First-principles data

* Sr2RuNbO6 [I4/m]: MACE-MPA-0 (machine-learned potential) lowest zone-center optical phonon frequency (negative if imaginary) -44.59 cm-1
* Mg3P2 [P-3m1], (11-20) face, 10.3 Å thick: PBE IP 4.37 eV
* Ca2MgPtPd [Imm2], (1 0 0) face, 8.7 Å thick: PBE vacuum work function 3.23 eV
* MgCd2O3 [P-3m1], neutral vacancy on the Cd sublattice (V_{Cd}), supercell of 24 atoms: B3LYP computed widest band gap in the vicinity of the Fermi level 1.384 eV, computed energy of the lowest unoccupied state relative to the highest occupied state 0.000 eV, net spin magnetic moment per cell 2 μ_B, maximum local spin moment 0.342 μ_B
* tetragonal WO3 [P4/ncc], (1 0 0) face, 7.9 Å thick: PBEsol IP 8.56 eV
* InS [P63/mmc], sheet, 2 layers: PBE+D3(BJ) IP 6.13 eV
* zinc-blende SnSi: PET-OMat-S (machine-learned potential) mean atomic volume 28.0 A^3/atom
* Hf5ZrN6 [P2/m], Cl incorporated on the N sublattice (Cl_{N}) (site 2 of 4), 1 out of 12: PBEsol lattice constant a 5.587 Å, length of lattice vector b 3.227 Å, c 7.884 Å, average distance from the impurity site to the 6 nearest atoms 2.481 Å, volume change per atom 3.887 %
* Ga2B2Sb3P [Fmm2]: PET-OMat-S (machine-learned potential) Voigt–Reuss–Hill shear modulus 41.67 GPa, E_VRH 104.9 GPa, highest Γ-point phonon frequency of the simulation cell 565.9 cm-1, formation energy referenced to the P-4m2 phases of GaBP2 and GaBSb2 29.79 meV/atom, VRH Poisson's ratio 0.259, hardness (Vickers, empirical estimate) 6.292 GPa
* AlIn3N4 [P-43m]: GFN1-xTB (tight binding) compression modulus 80 GPa
* Mo [Im-3m], (110) surface, 20.1 Å film: MACE-MPA-0 (machine-learned potential) surface energy per unit area 2.76 J/m^2; vs expt.: Mo (bcc, Im-3m): mean surface energy 2.2 J/m²
* NaGa4, (100) slab, approx. thickness 8 Å, Si instead of the outermost Ga: r2SCAN vacuum work function 3.39 eV
* FeCo2 [P-3m1], (0001) face, 18.5 Å thick: optB88-vdW (remark: doubtful: it includes the strain energy of another functional's geometry) surface energy per unit area 2.41 J/m^2
* HfSn2S5Se [Cm]: GLLB-SC effective mass of electrons 0.71 mₑ
* KAuCl4 [I4/mcm]: LDA heat of formation -1.06 eV/atom; vs expt.: KAuCl4 (P21/c): formation enthalpy -609 kJ/mol, or -1.052 eV/atom (isoperibol solution calorimetry)
* orthorhombic Cu2GeSe3 [Imm2], (010) surface, 5.9 Å film: PBE (remark: doubtful) electronic DOS in a window of about ±0.2 eV centered on the Fermi energy 0.244 states/eV per atom
* Sn2GeSi [Pmm2]: PBE+D3(BJ) electronic DOS in a window of about ±0.4 eV centered on the Fermi energy 0.100 states/eV per atom, Voigt–Reuss–Hill shear modulus 32.10 GPa, E_VRH 78.83 GPa
* RuAsN [Pmn21], (100) surface, 5.7 Å film: r2SCAN EA 4.79 eV
* VWGe2Si2 [Cmmm]: WC electronic DOS in a window of about ±0.2 eV centered on the Fermi energy 0.351 states/eV per atom
* BAs [P6_3/mmc], atomically thin sheet, 1-layer slab: HSEsol computed band-gap energy 1.18 eV; vs expt.: bulk BAs (cubic, F-43m): band gap 1.81 eV
* BaAg2SnSe4 [I222], (010) surface, 7.7 Å film: r²SCAN+rVV10 IP 5.88 eV
* Zr3Cu4Si2 [P-62m], As incorporated on the Si sublattice (As_{Si}), dopant: As, 16.7%: PBE lattice constant a 6.395 Å, c 3.999 Å, average distance from the impurity site to the 3 nearest atoms 2.531 Å, volume change per atom 0.399 %
* In2AlGaO6 [Cm]: MACE-MPA-0+D3(BJ) (machine-learned potential) Voigt–Reuss–Hill shear modulus 45.29 GPa, E_VRH 123.7 GPa, highest Γ-point phonon frequency of the simulation cell 741.3 cm-1, formation energy referenced to the Cm phases of InGaO3 and InAlO3 -7.751 meV/atom
* monoclinic Ag2CO3, neutral vacancy on the O sublattice (V_{O}) (3-fold site), supercell of 36 atoms: HSE06@PBE computed widest band gap in the vicinity of the Fermi level 2.276 eV, computed energy of the lowest unoccupied state relative to the highest occupied state 2.276 eV; vs expt.: undoped Ag2CO3 (monoclinic, P21/m): band gap 2.5 eV
* gamma-LiAlO2, Ga incorporated on the Al sublattice (Ga_{Al}), 1 out of 8: r2SCAN computed widest band gap in the vicinity of the Fermi level 5.242 eV, computed energy of the lowest unoccupied state relative to the highest occupied state 5.242 eV
* In [R-3m]: vdW-DF-cx electronic DOS in a window of about ±0.4 eV centered on the Fermi energy 0.452 states/eV per atom
* alpha-GeTe [R3m], (11-20) face, 4.2 Å thick: PBE average nearest-neighbor distance ⟨d_NN⟩ 2.803 Å, separation of the film's two opposite outermost atomic planes 2.203 Å, shortest nearest-neighbor distance 2.803 Å
* HfZrO4 [Cmmm], (1 0 0) face, 13.7 Å thick: r2SCAN average nearest-neighbor distance ⟨d_NN⟩ 2.015 Å, separation of the film's two opposite outermost atomic planes 13.13 Å, shortest nearest-neighbor distance 1.933 Å
* Fe2P-type Pt2Ge [P-62m]: PBE electronic DOS in a window of about ±0.4 eV centered on the Fermi energy 0.222 states/eV per atom
* HfTi4VN6 [P3m1]: PBEsol heat of formation -1.81 eV/atom
* ZrSeTe [P-6m2]: PBE+D3(BJ) electronic DOS in a window of about ±0.4 eV centered on the Fermi energy 0.548 states/eV per atom
* GaSe [P6_3/mmc], (10-10) face, 9.8 Å thick: revPBE+D3(BJ) vacuum work function 4.70 eV; vs expt.: GaSe (P-6m2): work function 5.2 eV (ultraviolet photoemission in ultrahigh vacuum)